Calculated properties

Crystal  Space group  System  measured  Theory  Remark  Result
CaYPt₄Sn₂  P6̄m2  neutral tin monovacancy, 32-atom supercell  -  mBEEF  -  density of states within about 0.4 eV of the Fermi level 0.466 states/eV per atom
TaMnPt2  P4/mmm  -  -  GGA-PBEsol  doubtful: the average over energy may be far from the value at the Fermi level itself, and can even change the other way  density of states within about 0.4 eV of the Fermi level 0.464 states/eV per atom; spin polarisation near the Fermi level -42.27 %
Pd9AgSn2  P4/mmm  Cu substituting for Pd (site 2 of 4), 1 in 18  -  r²SCAN  -  density of states within about 0.4 eV of the Fermi level 0.631 states/eV per atom
Y₂Co₃Ge  R3̄m  neutral carbon interstitial, 24-atom supercell  -  r²SCAN  doubtful: the cells may be in different spin or electronic states, so their differences needn't come from the stated change  density of states within about 0.4 eV of the Fermi level 0.699 states/eV per atom
AgCuIn₂Bi₂  F222  -  -  BEEF-vdW  -  density of states within about 0.4 eV of the Fermi level 0.382 states/eV per atom
ZnV2O4  I41/amd  -  ordered moment = 0.65 μB (for V, 1.8 K, neutron powder diffraction)  GGA-PBEsol  -  density of states within about 0.4 eV of the Fermi level 0.613 states/eV per atom; largest spin moment on one atom 1.342 μB
Ca₃Pd₉B₂Sn  P3̄m1  cadmium incorporated on the calcium sublattice (12-fold site), 1-in-6 replacement  -  GGA-PBEsol  -  density of states within about 0.4 eV of the Fermi level 0.333 states/eV per atom
Ru₃Ir₂  P6̄m2  manganese incorporated on the iridium sublattice (site 2 of 2), 25% Mn doping  -  AM05  -  density of states within about 0.4 eV of the Fermi level 0.917 states/eV per atom
InBiSb  P6₃/mmc  -  -  r²SCAN  -  density of states within about 0.4 eV of the Fermi level 0.511 states/eV per atom
Ru₂B₃  P6₃/mmc  silver incorporated on the ruthenium sublattice, 1-in-16 replacement  -  GGA-PBEsol  -  density of states within about 0.4 eV of the Fermi level 0.234 states/eV per atom
Hf₂NbPd₉  P4/mmm  zirconium incorporated on the hafnium sublattice, 1-in-4 replacement  -  GGA-PBEsol  -  density of states within about 0.4 eV of the Fermi level 0.776 states/eV per atom
SrCuGe  P4/nmm  neutral native germanium interstitial, 24-atom supercell  -  r²SCAN  -  density of states within about 0.4 eV of the Fermi level 0.384 states/eV per atom
Pd₃Au₂In₂  R3̄m  mercury incorporated on the gold sublattice, 1-in-8 replacement  -  GGA-PBEsol  -  density of states within about 0.4 eV of the Fermi level 0.343 states/eV per atom
Heusler TiCo₂Al  -  rhenium incorporated on the titanium sublattice, 1-in-8 replacement  -  rev-vdW-DF2  -  density of states within about 0.4 eV of the Fermi level 0.562 states/eV per atom; spin polarisation near the Fermi level 42.42 %; net spin moment of the cell 11.14 μB; largest spin moment on one atom 0.849 μB
HfZr₂Se₂Te₄  P1  arsenic incorporated on the tellurium sublattice (site 1 of 4), 1-in-16 replacement  -  HISS  -  density of states within about 0.4 eV of the Fermi level 0.122 states/eV per atom
Mn₅Si₃  P6₃/mcm  iron incorporated on the manganese sublattice (15-fold site), 1-in-20 replacement  -  r²SCAN  -  density of states within about 0.4 eV of the Fermi level 0.925 states/eV per atom
YPd₉In₂  P4/mmm  neutral antisite palladium on the indium sublattice, 24-atom supercell  -  r²SCAN  -  density of states within about 0.4 eV of the Fermi level 0.787 states/eV per atom
CoPt2Pd  P4/mmm  -  -  MS0  -  density of states within about 0.4 eV of the Fermi level 0.919 states/eV per atom; spin polarisation near the Fermi level 12.34 %; largest spin moment on one atom 2.181 μB
SrIrCuZn  R3m  -  -  HSE  -  density of states within about 0.4 eV of the Fermi level 0.349 states/eV per atom
Ca₃Mg₄Sc  P4/mmm  europium incorporated on the calcium sublattice (next to 5 Ca, 8 Mg and 1 Sc), 1-in-12 replacement  -  GGA-PBEsol  -  density of states within about 0.4 eV of the Fermi level 1.064 states/eV per atom; spin polarisation near the Fermi level 13.47 %; net spin moment of the cell 6.971 μB; largest spin moment on one atom 6.948 μB
Ca₂Pt₅P₂  P4/mmm  yttrium incorporated on the calcium sublattice (16-fold site), 1-in-8 replacement  -  HSE  -  density of states within about 0.4 eV of the Fermi level 0.221 states/eV per atom
WMo₁₁  Immm  neutral molybdenum monovacancy (site 2 of 5), 24-atom supercell  -  mBEEF  -  density of states within about 0.4 eV of the Fermi level 0.651 states/eV per atom
RuIr₃  P4/mmm  gold incorporated on the iridium sublattice (next to 8 Ir and 4 Ru), 1-in-24 replacement  -  OFR2  -  density of states within about 0.4 eV of the Fermi level 0.943 states/eV per atom
Sc₃TiN₄  Cmmm  -  -  EV93  -  density of states within about 0.4 eV of the Fermi level 0.198 states/eV per atom